Computed values

[optB86b-vdW] 1T-PtSe2 in P-3m1, neutral Pt interstitial, 27-atom cell, Se-rich (remark: doubtful: it includes the strain energy of another functional's geometry): formation energy E_f = 2.90 eV
[PBEsol] BaPdRhGe2 in I-4m2, Au-for-Pd substitution (Au_Pd), 1 of 5 replaced: ΔE_sub = 0.92 eV
[r2SCAN+SOC] ScAsTe in Pnma, (0 1 0) face, 3.9 Å thin film: calculated band gap = 0.00 eV
[HSE06] Si7C5Ge2 in Imm2: density of electronic states g(E) within roughly 0.4 eV on either side of the Fermi level = 0.089 states/eV per atom
[TASK] Ta3Si in I-4, (100) surface, 10.2 Å film: density of electronic states g(E) within roughly 0.2 eV on either side of the Fermi level = 0.576 states/eV per atom
[LDA] HfS2 in R-3m, 2D form, 1 monolayer: ionization energy = 6.39 eV
[r²SCAN] PtCu3 in Pm-3m, Mo-for-Cu substitution (Mo_Cu), 1 of 24 replaced: ΔE_sub = 0.73 eV
[PBEsol+D3(BJ)+U] MgHgZnS3 in Imm2, (1 0 0) face, 7.9 Å thin film: electron affinity = 4.28 eV
[vdW-DF-cx] zircon-type LuVO4 in I4_1/amd, W-for-Lu substitution (W_Lu), 25% W substitution: calculated largest energy gap near the Fermi level = 2.151 eV, calculated ε(lowest unoccupied) − ε(highest occupied) = 0.000 eV; vs expt.: undoped LuVO4 (I41/amd): band gap 3.76 eV (optical absorption)
[r²SCAN] Ba2V2Ni2As3P in C2: magnetic moment per atom = 0.22 Bohr magnetons per atom
[r²SCAN] LaIrAl in Pnma, neutral vacant Al site (Va_Al), 24 atoms per supercell: density of electronic states g(E) within roughly 0.4 eV on either side of the Fermi level = 0.591 states/eV per atom
[LDA] VNiGe in P2_1/m, (1 0 0) face, 10.9 Å thin film (remark: doubtful: it includes the strain energy of another functional's geometry): surface energy = 2.02 J/m²
[EAM (force field)] Ta4Co5 in I4/mmm (remark: without LO-TO splitting): highest Γ-point phonon frequency = 254 cm-1
[r2SCAN+rVV10] MnRh2Ga in Fm-3m, (1 1 0) face, 8.4 Å thin film: surface energy = 2.29 J/m²
[r²SCAN] YScCu2Ga2 in P-3m1, (11-20) face, 6.4 Å thin film: surface energy = 1.71 J/m²
[rMS-RPBEl] LiCu2Si in Fm-3m, (110) surface, 6.0 Å film: calculated band gap = 0.00 eV